[LAK] VO2 in I4/m, at 15 GPa: electronic density of states near the Fermi level (within about 0.4 eV) = 0.340 states/eV per atom, spin polarization P close to the Fermi level = 99.90 %, largest single-site spin moment (m_max) = 1.067 Bohr magnetons
[WC] HfMn6Sn6 intermetallic in No. 191, +1.5% biaxial strain in the (0001) plane, other dimensions held: electronic density of states near the Fermi level (within about 0.4 eV) = 0.610 states/eV per atom, spin polarization P close to the Fermi level = -2.97 %, largest single-site spin moment (m_max) = 2.415 Bohr magnetons [experimental value: unstrained HfMn6Sn6 (P6/mmm): ordered moment 2.18 μB (powder, for Mn, 2 K, neutron diffraction)]